{"formula": "Sn2Pb2SeTe3", "sg": "#12", "xc": "PBE0", "calculated minimum direct energy gap [eV]": 0.700}
{"formula": "AgCd2AlSe4", "sg": "#121", "xc": "TPSSh", "calculated minimum direct energy gap [eV]": 1.607}
{"formula": "C12F8N4S2", "sg": "#12", "case": "at 1.5 GPa", "xc": "PBE0", "calculated minimum direct energy gap [eV]": 2.084}
{"formula": "Bi2SbS2", "sg": "#12", "xc": "DFT-HSE06", "calculated minimum direct energy gap [eV]": 0.786}
{"formula": "HfSeBr2", "sg": "#160", "xc": "GLLB-SC", "calculated minimum direct energy gap [eV]": 3.511}
{"formula": "Ba2ScBiTi2O9", "sg": "Cmmm", "xc": "DFT-HSE06", "calculated minimum direct energy gap [eV]": 3.811}
{"formula": "BaGa2B2O7", "sg": "#155", "xc": "DFT-HSE06", "calculated minimum direct energy gap [eV]": 5.794}
{"formula": "In2AlP2As", "sg": "#8", "xc": "TASK", "calculated minimum direct energy gap [eV]": 2.138}
{"formula": "GaS", "sg": "R-3m", "case": "+2% biaxial strain in the (10-10) plane, other dimensions held", "xc": "MN12-SX", "calculated minimum direct energy gap [eV]": 2.488, "experiment": "GaS (3-layer polytype, R-3m): band gap 2.55 eV (film, room-temperature photoluminescence)"}
{"formula": "Rb4CdZnSn2", "sg": "#12", "xc": "DFT-HSE06", "calculated minimum direct energy gap [eV]": 0.853}
{"formula": "ordered ZnS0.5Se0.5", "sg": "#8", "case": "-1% [100] uniaxial strain", "xc": "HSE06@PBE", "calculated minimum direct energy gap [eV]": 2.737}
{"formula": "Ta2MoO8", "sg": "#35", "xc": "DFT-r2SCAN", "calculated minimum direct energy gap [eV]": 1.888}
{"formula": "MgZrCoIn", "sg": "#216", "xc": "HSEsol", "calculated minimum direct energy gap [eV]": 1.593, "hole effective mass mh* harmonically averaged over directions [m₀]": 0.878}
{"formula": "In2Ga2P2AsSb", "sg": "#5", "xc": "DFT (LDA)", "remark": "doubtful: the gap is so narrow that the bands may be crossed or inverted", "calculated minimum direct energy gap [eV]": 0.061}
{"formula": "GeSi4C", "sg": "Imm2", "xc": "GFN1-xTB (tight binding)", "remark": "doubtful: the gap is so narrow that the bands may be crossed or inverted", "calculated minimum direct energy gap [eV]": 0.276}
{"formula": "Bi6O8Se", "sg": "#148", "case": "lattice parameters set to Bi6O8S values", "xc": "GW (G0W0 from HSE06)", "calculated minimum direct energy gap [eV]": 3.195, "median optical excitation energy [eV]": 6.174}